Simulation summary

Calculations on Hf10Ga3C6 (Pm) with r2SCAN yield a volume of 15.9 Å^3/atom.
Calculations on Ti6ZnSb (P-6m2) with r2SCAN+rVV10 yield a volume of 16.8 Å^3/atom.
With HSE06, we obtain for orthorhombic SrTcO3 a volume of 12.3 Å^3/atom.
With r2SCAN, we obtain for ZnAl (No. 166) a volume of 15.2 Å^3/atom.
Calculations on In8Ga16AsN23 (No. 6) with HSE06 yield a volume of 12.9 Å^3/atom.
Calculations on Ta11TcGe24 (Pmmm) with r2SCAN yield a volume of 15.9 Å^3/atom.
With r2SCAN, we obtain for HfRe3N6 (P63/mcm) a volume of 11.4 Å^3/atom.
Calculations on Ba11Bi4Te5 (No. 9) with r2SCAN+rVV10 yield a volume of 42.9 Å^3/atom.
Calculations on Na4Zn3Se5 (No. 62) with r2SCAN yield a volume of 22.6 Å^3/atom.
Calculations on La6SnGe2S14 (P3) with r2SCAN yield a volume of 24.3 Å^3/atom.
Calculations on V2TcFe (Fm-3m) with r2SCAN yield a volume of 13.1 Å^3/atom.
With r2SCAN, we obtain for WGe (P4/mmm) a volume of 15.2 Å^3/atom.
Calculations on CaCoSi2 (No. 11) with r2SCAN yield a volume of 16.4 Å^3/atom.
With r2SCAN, we obtain for Li2Be8C3N2 (No. 166) a volume of 6.9 Å^3/atom.
Calculations on LiCuO2 (No. 12) with HSEsol yield a volume of 9.0 Å^3/atom.
With r2SCAN+rVV10, we obtain for Sn(SO4)(SeO4) (No. 147) a volume of 13.2 Å^3/atom.
Calculations on Ni8In4MoTe8 (No. 194) with r2SCAN+rVV10 yield a volume of 20.1 Å^3/atom.
With r2SCAN, we obtain for CuReO4 (Cmcm) a volume of 13.7 Å^3/atom.
Calculations on Ac2MgHfTe6 (No. 14) with r2SCAN+rVV10 yield a volume of 31.6 Å^3/atom.
Calculations on CuAs2O6 (No. 12) with r2SCAN yield a volume of 9.9 Å^3/atom.
With r2SCAN, we obtain for InGaO2 (No. 166) a volume of 12.7 Å^3/atom.
With HSEsol, we obtain for Mg13InTe7Se7 (R3) a volume of 29.6 Å^3/atom.
Calculations on V2MoO8 (No. 35) with r2SCAN+rVV10 yield a volume of 12.9 Å^3/atom. In experiments on it, the volume is 13.18 Å³/atom (diffraction).
Calculations on Hf21Te6Se8 (No. 44) (ISPIN = 1) with r2SCAN+rVV10 yield a volume of 22.5 Å^3/atom.